[DFT (PBE)] Cd3ZnTe3Se [R3m]: conduction-band effective mass = 0.05 m_0
[DFT (PBE)] CuAl3 [R-3m, #166]: length of lattice vector a = 2.832 Å, lattice parameter c = 26.16 Å, D_calc = 3.961 g/cm³, mean nearest-neighbour distance = 2.664 Å, shortest nearest-neighbor distance = 2.608 Å
[r²SCAN+D3(BJ)] 1T-TaS2: formation energy = -1.24 eV atom⁻¹ [lab value: TaS2 (phase not stated): formation enthalpy = -354 kJ/mol (298.15 K)]
[PBE+D3(BJ)] MoTaS4 [P-6m2, #187], neutral S monovacancy (V_S) (next to 3 Mo), supercell of 24 atoms: average outward displacement of the defect's nearest neighbors = -0.018 Å, maximum atomic displacement in the host lattice = 0.061 Å
[DFT (PBE)] Li3As [P6/mmm, #191], neutral Li monovacancy (V_Li) (6-fold site), supercell of 32 atoms (remark: doubtful: the moment doesn't fit the electron count, so bands are partly filled on this k-mesh): net spin magnetization integrated over the cell = 0.525 μB, maximum local spin moment = 0.062 μB
[r2SCAN meta-GGA] NiCoB2 [P21/m], (001) surface, 10.7 Å film: electron work function = 4.60 eV
[HSE06 hybrid DFT] BaCl2, (001)-oriented slab, thickness of about 9 Å, with substitution of the outermost Cl by F: calculated energy band gap = 5.98 eV
[PET-MAD-S 1.6 (machine-learned potential)] GeO2 (001) surface [C2/m, #12], 6.4-Å-thick slab: surface energy = 0.41 J/m2
[rev-vdW-DF2] ZrNbCN (11-20) surface [R3m, #160], 4.8-Å-thick slab (remark: doubtful: it includes the strain energy of another functional's geometry): surface energy = 3.18 J/m2
[HSE06 hybrid DFT] CdCl2 [R-3m], sheet, 2 layers: calculated minimum vertical band gap = 5.223 eV [lab value: bulk CdCl2 (R-3m): band gap = 6.4 eV (single crystal, near-normal-incidence reflectance)]
[DFT-LDA] layered hexagonal AlN: calculated energy band gap = 3.25 eV [lab value: AlN (hexagonal): band gap = 6.2 eV (300 K, direct)]
[DFT (PBE)] Ga4Sc3AlP8 [Fmm2] (remark: doubtful: it includes the strain energy of another functional's geometry): formation energy = -0.61 eV atom⁻¹
[HSE06@PBE] GaInO3 [R32, #155], neutral In antisite on the Ga site (In_Ga), supercell of 40 atoms: calculated largest spacing between adjacent energy levels near the Fermi level = 3.274 eV, calculated occupied-unoccupied gap = 3.274 eV [lab value: undoped GaInO3 (β-Ga2O3 type, C2/m): band gap = 3.3 eV (approximate)]
[HSE06@PBE] ordered CdSe0.5Te0.5 (11-20) surface [P3m1, #156], 4.4-Å-thick slab: electron affinity χ = 3.23 eV
[PET-OMat-S (machine-learned potential)] ZrSSe, neutral Zr vacancy (next to 2 S and 4 Se) in a sheet, 36-atom cell, from the pure elements: E_f = 6.18 eV
[SevenNet-0 (machine-learned potential)] Al3GaO6 [R3]: formation energy = -2.75 eV atom⁻¹
[DFT (PBEsol)] B33 ZrNi (001) surface [Cmcm, #63], 10.0-Å-thick slab: mean nearest-neighbour distance = 2.557 Å, film thickness measured between the outermost atomic centers = 7.877 Å, shortest nearest-neighbor distance = 2.529 Å
[DFT (PBEsol)] CuAg7O4 [R-3m, #166], neutral Ag monovacancy (V_Ag) (site 3 of 3), 24-atom cell, μ_i = μ_i(pure element): E_f = 0.55 eV
[PBE+D3] ordered AlTe0.5Se0.5, S substitutional on Se (S_Se) in a sheet, 1 out of 12 (remark: doubtful): ionization energy = 5.39 eV
[r2SCAN meta-GGA] SnGeHf2O6, Nb substituting for Hf in a sheet, 1 in 6 (remark: doubtful): electron work function = 3.92 eV
[r2SCAN meta-GGA] LiNiP2O7 [C2, #5], neutral P monovacancy (V_P), supercell of 33 atoms: average outward displacement of the defect's nearest neighbors = -0.145 Å, maximum atomic displacement in the host lattice = 1.227 Å
[PET-OMat-S (machine-learned potential)] RhCu3 [Cmmm, #65]: formation energy = 0.03 eV atom⁻¹
[PBE+D3] BiSbSeTe2 [Cm], (010) surface, 6.4 Å film: electron affinity χ = 4.16 eV
[HSE06 hybrid DFT] MgRh2O4 [I4_1/amd, #141], Cr substitutional on Rh (Cr_Rh), 1 out of 8: calculated largest spacing between adjacent energy levels near the Fermi level = 3.081 eV, calculated occupied-unoccupied gap = 3.081 eV, net spin magnetization integrated over the cell = 3 μB, maximum local spin moment = 2.906 μB
[DFT (PBEsol)] Cd12Se9Te2S [Cm, #8]: mixing enthalpy with respect to Cm Cd4Se3Te and Cm Cd4Se3S = -2.769 meV per atom
[DFT (PBE)] Co [Fm-3m]: N(E) within ~0.4 eV of E_F = 1.138 states/eV per atom, electron spin polarization in an energy window around E_F = -69.82 %, maximum local spin moment = 1.670 μB [lab value: Co (cubic close-packed (fcc), nanocrystalline, Fm-3m): ordered moment = 1.8 μB (film, 21.6 nm, for Co, 300 K, SQUID magnetometry)]
[r2SCAN meta-GGA] wurtzite GaAs [P63mc], under -1.2% of biaxial strain in the (0001) plane: calculated largest spacing between adjacent energy levels near the Fermi level = 0.737 eV, calculated occupied-unoccupied gap = 0.737 eV [lab value: unstrained GaAs (phase not stated): band gap = 1.4 eV (cesiated surface)]
[DFT (PBEsol)] W4Ge3Si5 [Amm2], neutral Si-on-W antisite (next to 2 Ge and 8 Si), 24-atom cell, from the pure elements: E_f = 4.17 eV
[DFT (PBEsol)] Cd3SSeTe [P3m1, #156], neutral Se monovacancy (V_Se), supercell of 24 atoms: calculated largest spacing between adjacent energy levels near the Fermi level = 0.379 eV, calculated occupied-unoccupied gap = 0.379 eV
[DFT (PBEsol)] fluorite-type AuGa2 (111) surface, 7.0-Å-thick slab: mean nearest-neighbour distance = 2.608 Å, film thickness measured between the outermost atomic centers = 5.029 Å, shortest nearest-neighbor distance = 2.592 Å
[DFT (PBEsol)] PtInSn (010) surface [Pmmn, #59], 6.8-Å-thick slab: surface energy = 0.91 J/m2
[DFT (PBEsol)] HfSiC2 [R3m], (11-20) surface, 8.2 Å film: calculated energy band gap = 0.73 eV